Simulation summary

With GGA-PBEsol, we obtain for MgZrSb2 (R-3m) a volume per atom of 25.0 Å³ per atom. Calculations on Sn₂Zn₂Sb₃P (P1) with GGA-PBEsol yield a volume per atom of 28.6 Å³ per atom. With vdW-DF-C09, we obtain for Pb₃SrLi₄N₄ (I4̄2m) a volume per atom of 17.5 Å³ per atom. Calculations on Nb₂YLaO₈ (C2) with MACE-MPA-0 (machine-learned potential) yield a volume per atom of 13.6 Å³ per atom. Calculations on Li₄Nb₃Ti (Im3̄m) with SevenNet-0 (machine-learned potential) yield a volume per atom of 14.9 Å³ per atom. Calculations on RbNaLi2O2 (Pmn21) with SevenNet-0 (machine-learned potential) yield a volume per atom of 17.0 Å³ per atom. Calculations on InAl₅SbAs₄P (Cm) with GGA-PBEsol yield a volume per atom of 24.1 Å³ per atom. Calculations on InSc₃YN₅ (Imm2) with PET-OMAD-S (machine-learned potential) yield a volume per atom of 12.1 Å³ per atom. Calculations on Hf₂Si₂PCl (P4mm) with PET-OMat-S (machine-learned potential) yield a volume per atom of 17.1 Å³ per atom. Calculations on AlGaIn₂As₂N₂ (Pm) with MACE-MPA-0 (machine-learned potential) yield a volume per atom of 19.0 Å³ per atom. With MACE-MPA-0 (machine-learned potential), we obtain for LiNaSe (F4̄3m) a volume per atom of 22.9 Å³ per atom. With GGA-PBEsol, we obtain for In₃P₂As (Cm) a volume per atom of 26.1 Å³ per atom. With r²SCAN, we obtain for Ga₂InP₂As (Cm) a volume per atom of 22.8 Å³ per atom. With GGA-PBE, we obtain for TiLuB₂O₆ (R3̄) a volume per atom of 10.4 Å³ per atom. With optB88-vdW, we obtain for SnMg₄Si (P4/mmm) a volume per atom of 24.0 Å³ per atom. Calculations on Sr₅P₃O₁₂ (P1̄) with GGA-PBEsol (remark: doubtful) yield a volume per atom of 11.9 Å³ per atom. Calculations on perovskite TaSrNO₂ (I4/mcm) with GGA-PBEsol yield a volume per atom of 12.8 Å³ per atom. With MACE-MPA-0 (machine-learned potential), we obtain for Li2SbNbO6 (Amm2) a volume per atom of 14.9 Å³ per atom. With GGA-PBEsol, we obtain for Fe₂Cr (Fmmm) (remark: not the ground state) a volume per atom of 10.9 Å³ per atom. Calculations on Bi2AlRuO6 (R-3) with GGA-PBEsol yield a volume per atom of 11.5 Å³ per atom. Calculations on SnZrS₄ (P2/m) with MACE-MPA-0+D3(BJ) (machine-learned potential) yield a volume per atom of 22.4 Å³ per atom. With MACE-MPA-0+D3(BJ) (machine-learned potential), we obtain for orthorhombic CaCl2 (Pnnm) a volume per atom of 27.4 Å³ per atom. Experiment gives it a volume of 28.09 Å³/atom (diffraction). Calculations on WMoTaZrSi₈ (P2) with PET-OMAD-S (machine-learned potential) yield a volume per atom of 14.2 Å³ per atom. With PW91, we obtain for CsCl-type AgSc a volume per atom of 20.1 Å³ per atom. In experiments on it, the volume is 19.86 Å³/atom (diffraction). Calculations on As2S3 (P21/c) with PBE+D3(BJ) yield a volume per atom of 22.0 Å³ per atom. When As2S3 (P21/c) is measured, the volume is 23.14 Å³/atom (diffraction). With PET-MAD-S 1.6+D3(BJ) (machine-learned potential), we obtain for zinc-blende ZnS (F4̄3m) a volume per atom of 19.3 Å³ per atom. In experiments on ZnS (F-43m), the volume is 19.09 Å³/atom (diffraction). Calculations on Ga2AsSb (P3m1) with GGA-PBEsol yield a volume per atom of 25.6 Å³ per atom. With DFT-LDA, we obtain for SO₆I₂ (C2/c) a volume per atom of 15.0 Å³ per atom. Calculations on Na4MoWO8 (F-43m) with GGA-PBEsol yield a volume per atom of 13.5 Å³ per atom. With GGA-PBE, we obtain for BiLiMg (F4̄3m) a volume per atom of 23.5 Å³ per atom. With MEAM (force field), we obtain for AlN (F-43m) a volume per atom of 10.4 Å³ per atom. Experimentally, AlN (P63mc) has a volume of 10.43 Å³/atom (diffraction). With GGA-PBEsol, we obtain for VTi₃O₈ (Cm) a volume per atom of 11.6 Å³ per atom.